Calculated properties

[r2SCAN+D3(BJ)] Sb2S2Se (R-3m, No. 166), 2 GPa: calculated band gap = 0.44 eV; vs expt.: Sb2S2Se (alloy, Pnma): band gap = 1.42 eV (film, optical transmission)
[MS2] CaRhCu4 (F-43m, No. 216), same cell size and shape as CaAgCu4: calculated band gap = 0.00 eV
[PBEsol] Pd (Fm-3m), -1.6% biaxial strain in the (110) plane: phonon-limited resistivity at 300 K = 7.3 μΩ cm; vs expt.: unstrained Pd (Fm-3m): resistivity = 11 μΩ cm (293 K)
[rVV10] Sn3S2Se2Te2 (P3m1, No. 156), same cell size and shape as Pt3S2Se2Te2: density of states within about 0.2 eV of the Fermi level = 0.394 states/eV per atom
[r2SCAN] Y4Si3Ge (Cm, No. 8): lowest optical phonon at the zone centre (negative if imaginary) = 113.0 cm⁻¹
[PBEsol] K3InNb2O8 (P-3m1, No. 164): elastic constant C13 = 13.34 GPa, elastic constant C33 = 101.5 GPa, elastic constant C44 = 14.08 GPa, Poisson's ratio (Hill average) = 0.268, longitudinal speed of sound in a polycrystal = 4.514 km/s, transverse speed of sound in a polycrystal = 2.543 km/s
[SCAN+rVV10] Hg7Se4Te3 (R3m, No. 160) (remark: doubtful: it includes the strain energy of another functional's geometry): energy of formation = -0.04 eV/atom
[AM05] Co4GeSi (P4/mmm): net moment = 0.19 μB/atom
[Stillinger-Weber (force field)] CdHgZn4S2Te4 (C222, No. 21): bulk modulus = 64 GPa
[rMS-RPBEl] L12 TaIr3 (Pm-3m, No. 221), 4 GPa: volume = 14.5 Å³/atom; vs expt.: TaIr3 (Pm-3m) at ambient pressure: volume = 14.67 Å³/atom (diffraction)
[r2SCAN] magnesium metavanadate (C2/m, No. 12), 16 GPa: volume = 9.8 Å³/atom; vs expt.: MgV2O6 (C2/m) at ambient pressure: volume = 11.28 Å³/atom (diffraction)
[PBEsol] Mg2Cd2TeS3 (Cm) (remark: doubtful): hole mass (harmonic mean over directions) = 0.490 m_e
[LDA] Hf4S3Se3Te2 (P3m1, No. 156): density of states within about 0.4 eV of the Fermi level = 0.246 states/eV per atom
[PBEsol] TiTaSi (P4/nmm, No. 129): lowest optical phonon at the zone centre (negative if imaginary) = 134.6 cm⁻¹
[r2SCAN] TmBi2S4Br (P4/mmm, No. 123): net moment = 0.22 μB/atom
[r2SCAN] Sn3Si3N8 (R-3m, No. 166) (remark: without LO-TO splitting): top optical phonon = 877 cm-1
[optB88-vdW] LiHg2BSe4 (I-4), +1.5% biaxial strain in the (001) plane: energy relative to the unstrained cell = 1.821 meV/atom, mean in-plane stress, positive in tension = 0.775 GPa
[LDA+SOC] Cs2MgPbTe4 (I-42m, No. 121): energy of formation = -0.70 eV/atom
[r2SCAN] Mg2CdSc6Ga3 (Cmmm): volume = 20.5 Å³/atom
[PBEsol] GaAl4PSb4 (R3m, No. 160), biaxially strained by +2% in the (0001) plane (remark: without LO-TO splitting): top optical phonon = 409 cm-1
[LDA] HfNbMo2 (Fm-3m, No. 225): volume = 16.5 Å³/atom
[PBEsol] TiGeSi2O8 (Immm, No. 71), biaxially strained by +0.8% in the (001) plane (remark: without LO-TO splitting): top optical phonon = 871 cm-1
[r2SCAN] ScAlN2 (P-4m2, No. 115), 6 GPa (remark: without LO-TO splitting): top optical phonon = 693 cm-1
[r2SCAN+SOC] Cd2Be2STe3 (P3m1, No. 156): energy of formation = -0.41 eV/atom
[PBEsol] MgZn3O4 (R-3m, No. 166), 4 GPa (remark: without LO-TO splitting): top optical phonon = 593 cm-1
[PBEsol] Ba3TiSn2O9 (P-3m1, No. 164) (remark: without LO-TO splitting): top optical phonon = 740 cm-1
[PBEsol] Rb2PbCd2Se4 (C2/m, No. 12), +1% axial strain in the [010] direction: calculated band gap = 1.20 eV
[r2SCAN] TiRhCuGa (F-43m, No. 216), biaxially strained by -1.2% in the (111) plane: lattice constant a = 6.018 Å, density = 8.661 g/cm³, mean distance to the nearest neighbour = 2.587 Å, shortest distance from Ga to its first shell of neighbours = 2.581 Å, longest distance from Ga to its first shell of neighbours = 2.678 Å, strain normal to the (111) plane = 1.118 %
[PET-MAD-S 1.6 (machine-learned potential)] ZnSnF6 (Fm-3m): bulk modulus = 89 GPa
[MACE-MPA-0 (machine-learned potential)] MoSiB4 (P6/mmm): energy of formation = 0.11 eV/atom
[r2SCAN] V3In (Pm-3n, No. 223): lowest optical phonon at the zone centre (negative if imaginary) = 74.01 cm⁻¹
[HSE06] MnCo2Al3 (P4/mmm, No. 123): density of states within about 0.2 eV of the Fermi level = 0.252 states/eV per atom, spin polarisation near the Fermi level = -36.43 %, largest spin moment on one atom = 3.513 μB